DFT results

When VSnAs₂Cl₂ in P2/m (1 GPa) is calculated with rVV10, the maximum distance from As to its first-shell neighbors is 2.528 Å and the volume change is -2.076 %.
We ran PET-OMat-S+D3(BJ) (machine-learned potential) on ScSb3Se2Te4 in R3m and found that its volume per atom is 29.2 A^3/atom.
We ran GFN1-xTB (tight binding) on AgCuCl2 in R3m and found that its calculated smallest valence-to-conduction band gap at the same k-point is 1.702 eV.
We ran LDA on ilmenite-type LiNbO3 in R-3 and found that its ΔHf is -2.95 eV atom⁻¹. In the lab, LiNbO3 (R3c) shows a formation enthalpy of -1338 kJ/mol.
When CSi5 in P3m1 is calculated with GGA-PBEsol, the density of states within about 0.2 eV of the Fermi energy is 0.129 states/eV per atom.
When ScInSe₂Te in R3m is calculated with PET-OMat-S+D3(BJ) (machine-learned potential), the wavenumber of the lowest-lying optical phonon at the Brillouin zone centre (negative if imaginary) is 26.29 cm^-1.
We ran PBE+D3(BJ) on Mg₂AsI in R3m (biaxially strained by -3% in the (0001) plane) and found that its elastic strain energy is 16.09 meV/atom and its mean in-plane stress (negative in compression) is -2.922 GPa.
When Ge₅Si₃ in Pmm2 (uniaxially strained by +1.5% along [100]) is calculated with HSE06@PBE, the calculated smallest valence-to-conduction band gap at the same k-point is 0.976 eV.
When Hf2TiGeO8 in Cm is calculated with HSEsol, the calculated band gap Eg is 4.67 eV.
When hexagonal BaTiO3 in P63/mmc is calculated with HSEsol, the calculated band gap Eg is 3.28 eV. In the lab, BaTiO3 (perovskite, P4mm) shows a band gap of 3.3 eV (approximate).
When AlB₃N₄ in Imm2 (3 GPa) is calculated with GFN1-xTB (tight binding) (remark: without LO-TO splitting), the highest phonon wavenumber at q = 0 (without LO–TO splitting) is 1465 cm^-1.
We ran MACE-MPA-0 (machine-learned potential) on wurtzite CdS in P63mc and found that its volume per atom is 26.3 A^3/atom. As measured, it has a volume of 25.12 Å³/atom (diffraction).
When NaYZr2O6 in Amm2 (at 6 GPa) is calculated with r2SCAN+D3(BJ), the conduction-band effective mass is 0.51 m0.
When Al₂AsSb in P4̄m2 is calculated with RPBE+D3, the polycrystalline transverse sound velocity is 2.941 km/s and the θD^el is 327.2 K.
When MgCdSe₂ in P3m1 is calculated with GGA-PBE, the volume per atom is 28.4 A^3/atom.
We ran GGA-PBEsol on InAl₃O₆ in R3 (biaxially strained by +2.4% in the (0001) plane) and found that its cell parameter a is 5.084 Å, its lattice parameter c is 13.13 Å, its density is 4.946 g/cm3, its average nearest-neighbour interatomic distance is 1.925 Å, its d_min(In–first shell) is 2.092 Å and its maximum distance from In to its first-shell neighbors is 2.303 Å.
When K₂CuAs in Cmcm (biaxially strained by -0.75% in the (001) plane) is calculated with GGA-PBE, the volume per atom is 28.6 A^3/atom.
We ran PET-OMAD-S (machine-learned potential) on TiVGe₄ in F222 (remark: without LO-TO splitting) and found that its highest phonon wavenumber at q = 0 (without LO–TO splitting) is 331 cm^-1.
We ran LDA on NbWSe4 in Cmmm and found that its density of states within about 0.2 eV of the Fermi energy is 0.696 states/eV per atom.
When a sheet of WTe2 is calculated with PBE0@PBE, the calculated band gap Eg is 2.29 eV.
We ran GGA-PBE on a sheet of NbSnS4 and found that its density of states within about 0.2 eV of the Fermi energy is 0.473 states/eV per atom.
When Ge₃SiC₂ in P3m1 (4 GPa) is calculated with GFN1-xTB (tight binding), the density of states within about 0.2 eV of the Fermi energy is 0.511 states/eV per atom.
We ran GGA-PBE on PIrO3 in P4mm (at 5 GPa) and found that its density of states within about 0.2 eV of the Fermi energy is 0.505 states/eV per atom.
When Ti₃Co₃Ge₂Si in P6̄ ((101̄0) biaxial strain, ε∥ = +3%, ε⊥ = 0) is calculated with GGA-PBE, the density of states within about 0.2 eV of the Fermi energy is 0.785 states/eV per atom, the spin polarisation of the electronic states near the Fermi level is 8.15 %, the maximum local spin moment is 0.225 Bohr magnetons and the mean in-plane stress (negative in compression) is 10.49 GPa.